HSE06+D3(BJ) predicts that ZrVBr6 (#162) has a maximum local spin moment of 2.569 μ_B.
AM05 predicts that HfNi6Ge (#187) has a V/N of 12 Å^3/atom.
DFT (PBEsol) gives AlBP2 (Pmn21) a calculated smallest valence-to-conduction band gap at the same k-point of 0.513 eV.
hybrid DFT (HSE06) predicts that CaCdPH (#186) has a calculated smallest valence-to-conduction band gap at the same k-point of 2.322 eV.
DD-RSH-CAM gives BaSrAsI (#160) (-1.6% biaxial strain in the (11-20) plane) a calculated smallest valence-to-conduction band gap at the same k-point of 2.474 eV.
DSH gives ordered Mg1.5Zn0.5OS (#5) a calculated smallest valence-to-conduction band gap at the same k-point of 4.501 eV.
DFT (PBEsol) gives lithium indium telluride (LiInTe2) (#164) (-1.5% uniaxial strain along [11-20]) a V/N of 26 Å^3/atom.
r2SCAN+SOC gives MgCdS2 (P3m1) a calculated smallest valence-to-conduction band gap at the same k-point of 2.471 eV.
DFT (r2SCAN) gives NaPt2Se3 (#166) (remark: doubtful: two programs disagree under PBEsol) a mean phonon thermal conductivity κ_ph at a temperature of 300 K of 2.416 W/m·K and a lattice thermal conductivity (κ_xx + κ_yy + κ_zz)/3 at room temperature with one isotope per element of 2.469 W/m·K.
rev-vdW-DF2 predicts that Ti4CuAgAl6 (#12) (remark: doubtful: it includes the strain energy of another functional's geometry) has a ΔE_f of -0.4 eV atom⁻¹.
DFT (PBEsol) gives InSiP (R3m) (remark: doubtful) an average electron effective mass of 0.18 m0.
hybrid DFT (HSE06) gives Ba3Mg2CdO6 (#5) a ΔE_f of -2.4 eV atom⁻¹.
DFT (PBEsol) gives TiCo3Zn2 (#123) an incompressibility of 192 GPa.
WC predicts that CrS2 (Pa-3) has a N(E) within ~0.4 eV of E_F of 0.288 states/eV per atom, a spin polarisation near the Fermi level of -35.62 % and a maximum local spin moment of 2.356 μ_B.
hybrid DFT (HSE06) gives SnSi5P6 (Cm) a calculated band gap of 0.8 eV.
DFT (PBEsol) predicts that lanthanum tungsten nitride (LaWN3) (#63) has a calculated band gap of 1.3 eV. In the lab, LaWN3 (R3c) shows a band gap of 1.2 eV (powder).